Computed values

We ran BEEF-vdW, with its ensemble's spread on D024 HfPd3 (P63/mmc) and found that its E<sub>f</sub> is -0.83 eV per atom. Measurements on HfPd3 (P63/mmc) find a formation enthalpy of -354 kJ/mol, or -0.9172 eV/atom (powder, direct synthesis calorimetry).

We ran r2SCAN+rVV10 on Li2MoO4 (R-3) and found that its E<sub>f</sub> is -2.33 eV per atom. Experimentally, it has a formation enthalpy of -363.36 kcal/mol (298 K).

We ran PBE0 on Lu1 Ni1 (Pnma) and found that its E<sub>f</sub> is -0.44 eV per atom. In the lab, it shows a formation enthalpy of -95 kJ/mol (give or take 0.023, by high-temperature direct synthesis calorimetry).

We ran PBE0 on TaCl<sub>4</sub> (tantalum(IV) chloride) (C2/m) and found that its E<sub>f</sub> is -1.46 eV per atom. When it is measured, the formation enthalpy is -705 kJ/mol, or -1.461 eV/atom (monoclinic, 298 K).

When Sn<sub>2</sub>P<sub>2</sub>Se<sub>6</sub> (tin hexaselenohypodiphosphate) (P2<sub>1</sub>/c) is calculated with SCAN, the E<sub>f</sub> is -0.25 eV per atom.

When boron trisulfide-I is calculated with MS2, the E<sub>f</sub> is -0.50 eV per atom. Experimentally, it has a formation enthalpy of -60.3 kcal/mol (298.15 K, crystalline).

We ran HSE06+D3 on α-Bi<sub>2</sub>O<sub>2</sub>(SeO<sub>3</sub>) (Aem2) and found that its E<sub>f</sub> is -1.12 eV per atom. In experiments on it, the formation enthalpy is -902.5 kJ/mol (298.15 K, determinations scatter widely, none recommended, solution calorimetry).

We ran LAK on scheelite-type barium tungsten oxide and found that its E<sub>f</sub> is -2.98 eV per atom. Measurements on it find a formation enthalpy of -402 kcal/mol (298 K).

When orthorhombic neodymium gallium oxide is calculated with GGA-PBEsol, the E<sub>f</sub> is -2.72 eV per atom.

We ran r²SCAN on Rh2 Sn1 Ti1 (I4/mmm) and found that its E<sub>f</sub> is -0.78 eV per atom.

When chalcopyrite CGSe (I-42d) is calculated with HSEsol, the E<sub>f</sub> is -0.64 eV per atom. As measured, it has a formation enthalpy of -316.6 kJ/mol, or -0.8203 eV/atom.

When pyromorphite (lead chloride phosphate) is calculated with HSEsol, the E<sub>f</sub> is -1.96 eV per atom.